Calculated properties

formula; space group; case; observed; functional; average volume per atom [Å3/atom]
Cs2FI; R-3m, rhombohedral; under 1.5 GPa; -; DFT (PBE); 38.0
Zn2NCl; P3m1, trigonal; biaxially strained by +1% in the (0001) plane; -; PBE+D3(BJ); 16.9
In2CdGeO6; P-6m2, hexagonal; under 7.5 GPa; -; MACE-MPA-0 (machine-learned potential); 12.8
ZrSi3O8; P2/m, monoclinic; -; -; DFT (LDA); 8.9
ZnMgTe2; P3m1, trigonal; biaxially strained by +4.5% in the (11-20) plane; -; RPBE; 35.1
chromite (FeCr2O4); -; biaxially strained by -2% in the (001) plane; unstrained FeCr2O4 (Fd-3m): volume 10.50 Å³/atom (diffraction); MACE-MPA-0 (machine-learned potential); 11.0
ZnHg2Te3; C2, monoclinic; -; -; PET-OMat-S (machine-learned potential); 31.8
IGZO; R3m, rhombohedral; ε_[0001] = -1.5%, uniaxial; -; DFT (PBEsol); 11.7
TiHfCuP3; Pmm2, orthorhombic; -; -; DFT (LDA); 14.7
PbGaIn10; C2, monoclinic; -; -; PET-OMAD-S (machine-learned potential); 25.5
InZn2Zr; P4/mmm, tetragonal; -; -; revPBE; 18.8
Al3GaZn2O8; R-3m, rhombohedral; -; -; WC; 9.8